| Compound | Symmetry | System | Method | Remark | Result | measured |
|---|---|---|---|---|---|---|
| TiAuAlGa | Pmmm | - | r2SCAN | - | V/N 15.8 A^3/atom | - |
| ScCuZnAl | F-43m | neutral Sc-on-Zn antisite, 32-atom cell | HSE06 | - | electronic DOS in a window of about ±0.4 eV centered on the Fermi energy 0.324 states/eV per atom | - |
| angelellite (Fe4As2O11) | P-1 | point defect Va_Fe× (site 2 of 2), 34 atoms per supercell, pure elements as reference | HSE06 | not the ground state | defect formation energy 8.75 eV | - |
| NiAgCu2In8 | C222 | point defect Li_Cu (next to 8 In and 2 Ni), 1 of 6 replaced | MACE-MPA-0 (machine-learned potential) | - | ΔE_sub -0.46 eV | - |
| (101) Ru4NiAl5 surface | P4/mmm | 11.7 Å thick film | HSE06 | doubtful: it includes the strain energy of another functional's geometry | surface formation energy 2.63 J/m2 | - |
| TaCl3Br | Immm | point defect Br_i×, 30 atoms per supercell, pure elements as reference | HSE06+D3(BJ) | doubtful: it includes the strain energy of another functional's geometry | defect formation energy 1.14 eV | - |
| wurtzite mercury(II) sulfide | - | - | r2SCAN | - | a-axis lattice constant 4.201 Å; cell length c 6.855 Å; mass per unit volume 7.374 g/cm^3; average nearest-neighbour interatomic distance 2.569 Å; average nearest-neighbor distance around Hg (CN = 4) 2.572 Å | HgS (trigonal, red, P3121): density = 8.1 g/cm³ (293 K) |
| K2PbGe2Se4 | C2/m | - | PBEsol | doubtful | harmonic average of the effective mass of holes over crystal directions 0.269 m0 | - |
| TaRhAl2 | P4/mmm | Hf substituting for Ta, 1 in 8 | HSE06 | - | ΔE_sub -0.24 eV | - |
| Pd2Ga2Al | - | (10-10) film, about 11 Å thick (on the ordered crystal's own axes), with Tl for the outermost Ga | HSEsol | - | calculated energy gap 0.00 eV | - |
| HgGa2Po4 | I-42m | - | PBEsol | - | V/N 33.8 A^3/atom | - |
| Li2O | Fm-3m | Ge substituting for O, 1 in 16 | r2SCAN | - | a-axis lattice constant 4.681 Å; doped-site bond distance d_avg, averaged over the 8 nearest neighbours 2.342 Å; change in average atomic volume 7.305 % | - |
| TiRh5As | P4/mmm | Ru substituting for Rh (11-fold site), 1 in 20 | HSE06 | doubtful: the average over energy may be far from the value at the Fermi level itself, and can even change the other way | electronic DOS in a window of about ±0.4 eV centered on the Fermi energy 0.500 states/eV per atom | - |
| AgAlS2 (silver thioaluminate) | P3m1 | - | HSE06 | - | a-axis lattice constant 3.519 Å; cell length c 6.858 Å | a = 3.5, c = 6.84 Å (diffraction) |
| Nb5W4Al | P4/mmm | - | r2SCAN | - | a-axis lattice constant 3.271 Å; cell length c 15.72 Å | - |
| Hf3Ti2TaN6 | C2/m | (010) surface, 4.7 Å film | PBEsol | - | calculated energy gap 0.00 eV | - |
| HfNbTi3C5 | I4mm | - | PBEsol | - | bulk modulus K 271 GPa | - |
| YNi2Ge | - | (10-10) film, about 10 Å thick (on the ordered crystal's own axes), with Co for the outermost Ni | PBEsol | - | magnetization M 0.17 μB/atom | - |
| MgLaRhSi2 | F222 | - | PBEsol | doubtful: it relaxed to a cell whose proportions differ from the given one's by over 8% | V/N 18.4 A^3/atom | - |
| MgLa14Bi | P4/mmm | neutral La interstitial, 32-atom cell | r2SCAN | - | electronic DOS in a window of about ±0.4 eV centered on the Fermi energy 1.248 states/eV per atom | - |
| IrNi | R-3m | point defect Pt_Ni, 1 of 16 replaced | mBEEF | doubtful: it includes the strain energy of another functional's geometry | ΔE_sub 0.13 eV | - |
| BaSrSi3 | Amm2 | - | HSE06 | doubtful: it includes the strain energy of another functional's geometry | energy of mixing ΔE_mix (reference states: Sr2Si3 and Ba2Si3, both in space group Cmcm) 10.64 meV per atom | - |
| Ti3VAl2C2 | P-3m1 | - | PBEsol | - | bulk modulus K 153 GPa | - |
| Ca8As5Se | I-4 | point defect Si_As (site 1 of 2), 1 of 10 replaced | LDA | - | electronic DOS in a window of about ±0.4 eV centered on the Fermi energy 0.384 states/eV per atom | - |